Calculated properties

Formula	Space group	System	observed	Method	Result
CuFeBr2I2	#1	-	-	r2SCAN meta-GGA	a 6.003 Å; lattice parameter b 6.027 Å; lattice parameter c 6.886 Å; crystal density 4.381 g/cc; average distance from each atom to its closest neighbor 2.445 Å
BaMoO4 (barium molybdate)	#88	under an applied pressure of 16 GPa	BaMoO4 (scheelite, I41/a) at ambient pressure: density = 4.975 g/cm³; BaMoO4 (tetragonal, I41/a) at ambient pressure: a = 5.57, c = 12.786 Å	HSE06 hybrid DFT	a 5.382 Å; lattice parameter c 11.65 Å; crystal density 5.850 g/cc; average distance from each atom to its closest neighbor 1.883 Å; mean Ba-site bond distance (CN = 8) 2.582 Å
W2CrSe4Te2	P3m1	at 6 GPa	-	r2SCAN+rVV10	a 3.284 Å; lattice parameter c 19.51 Å; crystal density 9.025 g/cc; average distance from each atom to its closest neighbor 2.536 Å; d_min(W–first shell) 2.520 Å; first-shell W bond distance (max.) 2.522 Å
MnRuBr6	#12	ε_biax = -0.8% in the (010) plane	-	r2SCAN+rVV10	a 6.381 Å; lattice parameter b 11.28 Å; lattice parameter c 6.358 Å; crystal density 4.908 g/cc; average distance from each atom to its closest neighbor 2.495 Å; d_min(Br–first shell) 2.444 Å
MgCdHg2Te4	#156	-	-	HSE06 hybrid DFT	a 4.624 Å; lattice parameter c 15.11 Å; crystal density 6.221 g/cc; average distance from each atom to its closest neighbor 2.826 Å
ScFeSb	#186	spin polarization neglected	-	DFT (PBEsol)	a 4.338 Å; lattice parameter c 6.329 Å; crystal density 7.166 g/cc; average distance from each atom to its closest neighbor 2.624 Å
TiNbRu2Co2	#44	ε_biax = +1.5% in the (010) plane	-	r2SCAN meta-GGA	a 4.844 Å; lattice parameter b 4.914 Å; lattice parameter c 7.026 Å; crystal density 9.149 g/cc; average distance from each atom to its closest neighbor 2.570 Å; d_min(Ti–first shell) 2.838 Å
B11 TiAu	-	ε_biax = +1.5% in the (110) plane	unstrained TiAu (P4/nmm): a = 3.335, c = 6.028 Å	r2SCAN meta-GGA	a 3.336 Å; lattice parameter c 6.182 Å; crystal density 11.82 g/cc; average distance from each atom to its closest neighbor 2.710 Å; d_min(Ti–first shell) 2.710 Å; first-shell Ti bond distance (max.) 3.336 Å
Al2SnSe	#122	-	-	r2SCAN meta-GGA	a 5.963 Å; lattice parameter c 12.08 Å; crystal density 3.892 g/cc; average distance from each atom to its closest neighbor 2.578 Å
Ga8TeSe4S3	#156	under an applied pressure of 2 GPa	-	HSE06+D3	a 3.693 Å; lattice parameter c 31.02 Å; crystal density 4.973 g/cc; average distance from each atom to its closest neighbor 2.409 Å; d_min(S–first shell) 2.356 Å; first-shell S bond distance (max.) 2.357 Å
ZrMn2P2	#139	-	-	DFT (PBEsol)	a 3.789 Å; lattice parameter c 8.982 Å; crystal density 6.775 g/cc; average distance from each atom to its closest neighbor 2.330 Å
Nb2Os3Sn2	R3m	-1% uniaxial strain along [0001]	-	r2SCAN meta-GGA	a 4.479 Å; lattice parameter c 21.48 Å; crystal density 13.27 g/cc; average distance from each atom to its closest neighbor 2.674 Å; d_min(Sn–first shell) 2.651 Å; first-shell Sn bond distance (max.) 3.305 Å